Simulation summary

Zr3C2N (P63/mcm) was studied in r2SCAN+D3(BJ)-ATM (remark: doubtful: it includes the strain energy of another functional's geometry), where its formation energy equals -1.24 eV per atom.
CdSnSe₂ (No. 99) was studied in r2SCAN+rVV10, where its lattice constant a equals 5.212 Å, its lattice constant c equals 4.006 Å, its density equals 5.936 g/cm³ and its mean distance to the nearest neighbour equals 2.741 Å.
Within PBE0@PBE, YInGa₄Al₂N₈ (No. 6) (+1.2% uniaxial deformation along [100]) is found to have a computed band gap of 3.25 eV.
Within PET-OMat-S (machine-learned potential), Nb₂CN (No. 59) (-1% uniaxial deformation along [001]) is found to have a volume of 11.3 Å³ per atom.
Al3BN2As2 (Pmm2) was studied in DFT-PBE, where its volume equals 14.4 Å³ per atom.
NbZrO₄ (No. 31) was studied in DFT-r2SCAN, where its volume equals 12.4 Å³ per atom.
Al4P3As (Cm) (-1.2% uniaxial strain along [010]) was studied in HSE06@PBE, where its computed band gap equals 2.05 eV.
Within EAM (force field), Ta₂W₃ (No. 69) (+2.4% biaxial strain parallel to (010)) is found to have a volume of 17.0 Å³ per atom.
Au2CuSn3 (C2/m) was studied in DFT-r2SCAN, where its shortest distance from Au to its first shell of neighbours equals 2.611 Å and its longest distance from Au to its first shell of neighbours equals 2.956 Å.
rutile NbO₂ (No. 136) was studied in DFT-r2SCAN, where its density of states within about 0.2 eV of the Fermi level equals 0.468 states/eV per atom.
A sheet of CuBiCl4 was studied in DFT-HSE06, where its computed smallest direct gap equals 2.318 eV.
Zr₃Si₃N₈ (No. 146) was studied in PET-OMat-S (machine-learned potential), where its shear modulus (Hill average) equals 74.76 GPa, its Young's modulus (Hill average) equals 191.7 GPa, its elastic constant C11 equals 213.8 GPa, its elastic constant C12 equals 85.48 GPa, its elastic constant C13 equals 101.9 GPa and its elastic constant C33 equals 350.5 GPa.
Within SevenNet-0 (machine-learned potential), RhCo (No. 164) (+0.5% uniaxial deformation along [112̄0]) is found to have a volume of 12.8 Å³ per atom.
Heusler Ni2MnSn (Fm-3m) (+0.8% biaxial strain in the (111) plane) was studied in rSCAN, where its magnetic moment equals 1.09 μB per atom. When unstrained Ni2MnSn (Fm-3m) is measured, the saturation moment per atom is 1.012 μB (saturation magnetisation).
BaAg₂ZrTe₄ (No. 35) was studied in DFT-PBE, where its electron effective mass equals 0.51 electron masses.
Within DFT-PBEsol, AlNbO₄ (No. 115) is found to have a density of 5.232 g/cm³, a mean distance to the nearest neighbour of 1.901 Å, a lattice constant a of 3.377 Å, a lattice constant c of 5.118 Å and a mean distance from the Al site to its 4 nearest neighbours of 1.901 Å.
Within DFT (LDA), an atomically thin sheet of MoO₃ is found to have a computed smallest direct gap of 2.403 eV.
Cr2In (I4/mmm) (+3.6% shear strain between [100] and [001]) was studied in DFT-r2SCAN, where its density of states within about 0.2 eV of the Fermi level equals 0.789 states/eV per atom, its mean Fermi velocity equals 3.305 10⁵ m/s, its energy relative to the unstrained cell equals 5.670 meV/atom and its shear stress equals 3.481 GPa.
Within r2SCAN+D3(BJ), PaOBr₃ (No. 12) (strained +3.6% in shear between [100] and [010]) is found to have a lowest optical phonon at the zone centre (negative if imaginary) of 25.77 cm⁻¹.
Within DFT-PBEsol, Y₂BiO₂ (No. 139) (+1.5% biaxial strain parallel to (001)) is found to have an energy relative to the unstrained cell of 5.090 meV/atom and a mean in-plane stress, positive in tension of 2.697 GPa.
ordered Ga₀.₅Al₁.₅O₃ (No. 148) (ordered R3̄ structure with 50% unlike-atom pairs) was studied in DFT-PBEsol, where its computed band gap equals 4.81 eV. When Ga0.5Al1.5O3 (alloy, R-3c) is measured, the band gap is 7.88 eV (film, XPS energy-loss onset).
Within DFT-PBE, InGaBSb3 (Cm) (+2% uniaxial strain along [010]) is found to have a lattice constant a of 22.69 Å, a lattice constant b of 4.281 Å, a lattice constant c of 6.882 Å, a density of 5.571 g/cm³, a mean distance to the nearest neighbour of 2.521 Å and a shortest distance from In to its first shell of neighbours of 2.778 Å.
ordered CoGe₀.₅Si₀.₅ (No. 31) was studied in DFT-r2SCAN, where its density of states within about 0.2 eV of the Fermi level equals 0.264 states/eV per atom, its spin polarisation near the Fermi level equals -2.71 % and its largest spin moment on one atom equals 0.574 μB.
Within DFT-PBEsol, W₂MoO₉ (No. 65) (-2.4% uniaxial deformation along [010]) (remark: doubtful: the gap is so narrow that the bands may be inverted) is found to have a hole mass (harmonic mean over directions) of 1.859 m_e.